Calculated properties

Within r²SCAN, B4 MgSe (remark: without LO-TO splitting) is found to have a highest phonon wavenumber at q = 0 (without LO–TO splitting) of 296 1/cm.

Within HSE, ordered YSc0.5In0.5N2 (space group Pmmm, No. 47) (pressure: 5 GPa) is found to have a computed direct gap Eg,dir of 1.770 eV.

alpha-PbO2-type GeO2 (space group Pbcn, No. 60) (-1.5% isotropic strain within the (001) plane) was studied in r²SCAN, where its cell volume per atom equals 8.9 Å^3/atom. Experiment gives unstrained GeO2 (P42/mnm) a volume of 9.26 Å³/atom (diffraction).

Ag4Al (space group Cmmm, No. 65) was studied in PET-OMat-S (machine-learned potential), where its bulk modulus B equals 76 GPa.

Within GGA-PBEsol, SrCaSi (space group P42/mmc, No. 131) is found to have a cell volume per atom of 32.8 Å^3/atom. Measurements on SrCaSi (Pnma) find a volume of 30.63 Å³/atom (diffraction).

Rb2LiIrCl6 (space group I4/m, No. 87) was studied in HSE (remark: doubtful; without LO-TO splitting), where its highest phonon wavenumber at q = 0 (without LO–TO splitting) equals 335 1/cm.

Within MACE-MPA-0 (machine-learned potential), Hf2GaN (space group P63/mmc, No. 194) (remark: without LO-TO splitting) is found to have a highest phonon wavenumber at q = 0 (without LO–TO splitting) of 329 1/cm.

Within r²SCAN+SOC, CuNb2Sb3 (space group P-4m2, No. 115) (+1.5% uniaxial strain parallel to [001]) is found to have a density of states N(E) averaged over approximately EF ± 0.2 eV of 0.568 states/eV per atom, a total energy per atom referenced to zero strain of 2.607 meV per atom and a uniaxial stress (tension positive) of 2.708 GPa.

Within r²SCAN+D3(BJ), Pt3SO5 (space group R3, No. 146) is found to have a volumetric mass density of 10.01 g/cm³, an avg. NN distance rNN of 2.064 Å, an a-axis length of 5.511 Å, an average bond length from O to its 3 closest atoms of 2.056 Å and an average bond length from S to its 3 closest atoms of 2.261 Å.

Co2ZnSn (space group Fm-3m, No. 225) (+1.6% isotropic strain within the (110) plane) was studied in r²SCAN, where its density of states N(E) averaged over approximately EF ± 0.2 eV equals 0.536 states/eV per atom, its average Fermi velocity equals 5.436 10⁵ m/s, its spin polarization around the Fermi energy equals -8.70 %, its maximum local spin moment equals 0.784 Bohr magnetons, its total energy per atom referenced to zero strain equals 5.974 meV per atom and its ⟨σ∥⟩ (tension positive) equals 4.234 GPa.

Within mBEEF, Na2TiF6 (space group P-31m, No. 162) is found to have a cell volume per atom of 12.7 Å^3/atom. Experiment gives Na2TiF6 (P-3m1) a volume of 13.93 Å³/atom (diffraction).

Al4N3P (space group P-43m) was studied in HSE, where its computed VBM–CBM gap equals 0.60 eV.

KLa2NbO6 (space group C2/m, No. 12) (-1% isotropic strain within the (001) plane) was studied in GGA-PBEsol (remark: without LO-TO splitting), where its highest phonon wavenumber at q = 0 (without LO–TO splitting) equals 786 1/cm.

Within GGA-PBEsol, tiemannite (HgSe) (+2% isotropic strain within the (110) plane) is found to have a softest optical mode frequency at q = 0 (negative if unstable) of 115.3 1/cm.

LiTiTe2 (space group P-3m1, No. 164) (cell parameters taken from LiScTe2) was studied in GGA-PBEsol, where its density of states N(E) averaged over approximately EF ± 0.2 eV equals 0.474 states/eV per atom, its average Fermi velocity equals 1.522 10⁵ m/s, its spin polarization around the Fermi energy equals 75.53 % and its maximum local spin moment equals 0.902 Bohr magnetons.

Within DFT-LDA, Pb2InTaO6 (space group P4/mmm, No. 123) is found to have a computed direct gap Eg,dir of 2.290 eV.

Within r²SCAN+D3(BJ), β-Y2Si2O7 (+1.5% isotropic strain within the (100) plane) is found to have a static relative permittivity of 8.7.

ordered K0.5Na0.5Mg0.25Zn0.75P (space group Fmm2, No. 42) was studied in DD-RSH-CAM, where its computed VBM–CBM gap equals 1.80 eV.

Pb3Zn2S3Te2 (space group R3m, No. 160) was studied in MACE-MPA-0 (machine-learned potential), where its cell volume per atom equals 26.8 Å^3/atom.

BaMgCd (space group P-6m2, No. 187) was studied in r²SCAN (remark: without LO-TO splitting), where its highest phonon wavenumber at q = 0 (without LO–TO splitting) equals 173 1/cm.

orthorhombic ZnSiN2 (space group Pna21, No. 33) (+1% isotropic strain within the (001) plane) was studied in GGA-PBEsol, where its total energy per atom referenced to zero strain equals 2.883 meV per atom and its ⟨σ∥⟩ (tension positive) equals 4.434 GPa.

Within PET-MAD-S 1.6+D3(BJ) (machine-learned potential), ordered Ga0.8Al0.2Sb (space group R3m, No. 160) is found to have an E_form of -0.22 eV per atom.

AlVO4 (space group F-43m) was studied in LDA+U, where its cell volume per atom equals 20.9 Å^3/atom.

Within vdW-DF3-opt2, Ca2CdS3 (space group Immm, No. 71) is found to have a softest optical mode frequency at q = 0 (negative if unstable) of -104.9 1/cm.